DFT results

AlB2N2P (P3m1) by GGA-PBEsol (remark: doubtful) → mean electronic relative permittivity 6.788, long-wavelength refractive index (mean over directions) 2.605
Cu2WS4 (P-42m), (001)-plane biaxial strain: +3% by DFT-LDA → mean electronic relative permittivity 6.325
ordered Ta0.5Nb0.5VO5 (Pm), (100)-plane biaxial strain: +2.4% by r²SCAN → mean electronic relative permittivity 5.226, long-wavelength refractive index (mean over directions) 2.286
AlAs, pressure: 1 GPa by DFT-LDA → mean electronic relative permittivity 9.488; vs measured: AlAs (F-43m) at ambient pressure: electronic permittivity = 8.16
Cd2Cl3Br (P-6m2) by r²SCAN → mean electronic relative permittivity 3.291
ScGaN2 (R-3m) by GGA-PBE → mean electronic relative permittivity 8.857
Hf5SiN8 (F-43m) by GGA-PBEsol (remark: doubtful) → mean electronic relative permittivity 9.848, long-wavelength refractive index (mean over directions) 3.138
Ba2ScTaO6 (Pmm2), (010)-plane biaxial strain: -3% by GGA-PBEsol (remark: doubtful) → mean electronic relative permittivity 5.173, long-wavelength refractive index (mean over directions) 2.274
AlB3N4 (R3m), pressure: 4.5 GPa by PBE+D3(BJ) → mean electronic relative permittivity 4.807
ordered Mg0.5Zn0.5O (P3m1) by r²SCAN → mean electronic relative permittivity 3.470, long-wavelength refractive index (mean over directions) 1.863
Mg5Zn2O7 (C2/m) by r²SCAN+D4 → mean electronic relative permittivity 3.433, long-wavelength refractive index (mean over directions) 1.853
layered hexagonal AlN by GGA-PBE → mean electronic relative permittivity 4.664, long-wavelength refractive index (mean over directions) 2.160, birefringence (extraordinary less ordinary index) 0.113; vs measured: AlN (P63mc): electronic permittivity = 4.6, refractive index = 2.15 (infrared)
Mg2CdZnO4 (P3m1) by r²SCAN → mean electronic relative permittivity 3.695
tetragonal ZrOS (P4/nmm) by GGA-PBEsol (remark: doubtful) → mean electronic relative permittivity 10.51, long-wavelength refractive index (mean over directions) 3.241
rock-salt LiCl (Fm-3m) by DFT-LDA → mean electronic relative permittivity 3.187, long-wavelength refractive index (mean over directions) 1.785, birefringence (extraordinary less ordinary index) 0.000; vs measured: electronic permittivity = 2.79 (square of refractive index), refractive index = 1.66 (rocksalt, single crystal)
CdBeSSe (Pmm2) by DFT-LDA → mean electronic relative permittivity 6.587, long-wavelength refractive index (mean over directions) 2.567